| Formula | Symmetry | Case | measured | Theory | Shear modulus G [GPa] | Young's modulus [GPa] |
|---|---|---|---|---|---|---|
| ScVGe | I4/mmm | - | - | r²SCAN | 50 | 130 |
| K2PtIr2Te6 | R-3, #148 | no spin | - | r2SCAN+rVV10 | 23.5 | 59 |
| LiPt2Cu | P63/mmc, #194 | - | - | r²SCAN | 65 | 171 |
| A15 V3Si | - | no spin | V3Si (Pm-3n): Young's modulus = 213 GPa (ultrasonic) | r²SCAN | 49 | 136 |
| MgIr2Se4 | Fd-3m, #227 | - | - | r²SCAN | 37 | 99 |
| AuVS2 | R-3m | no spin | - | r²SCAN | 48.8 | 127 |
| RbZn4As3 | R-3m, #166 | - | - | r²SCAN | 29 | 73 |
| Os4PbB4 | P42/n, #86 | - | - | GGA-PBE | 95 | 251 |
| Bi7O5F11 | C2 | - | - | r2SCAN+rVV10 | 33 | 85 |
| ThRhAs | F-43m, #216 | - | - | r2SCAN+rVV10 | 35 | 96 |
| LuCoSi | Pnma, #62 | - | - | r²SCAN | 76 | 189 |
| VFeBe4 | P-3m1, #164 | - | - | r²SCAN | 153.3 | 338 |
| V2ReOs2Al | P-3m1, #164 | - | - | r²SCAN | 161 | 408 |
| Cr2NiBe2 | I4/mmm, #139 | - | - | r²SCAN | 75 | 186 |
| ScRe3Si8 | P4/mmm, #123 | - | - | r²SCAN | 145.8 | 353 |
| LaNi4B | P6/mmm | - | - | r²SCAN | 71 | 185 |
| Cs3AlBrCl5 | F-43m, #216 | - | - | r²SCAN | 7 | 19 |
| TaBe2C2 | P-3m1, #164 | - | - | r²SCAN | 240.5 | 553 |
| W3MoTcN3 | P3m1, #156 | - | - | r²SCAN | 185.5 | 476 |
| Ta3Ni3BeB2 | P-62m, #189 | - | - | r²SCAN | 143 | 362 |
| Mo3B2C | Cmmm, #65 | - | - | r²SCAN | 180.5 | 458 |
| Nd2TeS2 | P-3m1, #164 | - | - | r²SCAN | 24 | 65 |
| MnP-type RhSb | - | - | - | r²SCAN | 64 | 167 |
| LiBF4 | Cc, #9 | - | - | r²SCAN | 2.9 | 7 |
| BaAg4TeSe2 | Cmcm | - | - | r2SCAN+rVV10 | 12 | 34 |
| Na2SiO3 | Cmc21, #36 | - | - | r²SCAN | 37.5 | 95 |
| LiPt2Ga | I4/mmm, #139 | - | - | r²SCAN | 71 | 188 |
| TaMo4Sb4 | I4/m | - | - | r²SCAN | 72 | 180 |
| UO2Cl | Cmcm | - | - | r2SCAN+rVV10 | 34 | 85 |
| γ-LiFeO2 | I41/amd | - | - | r2SCAN+U | 90 | 223 |
| Gd2Pt15Cd3 | R-3m, #166 | - | - | r²SCAN | 59 | 161 |
| Heusler Ni2TiGa | Fm-3m | - | - | r²SCAN | 56.2 | 153 |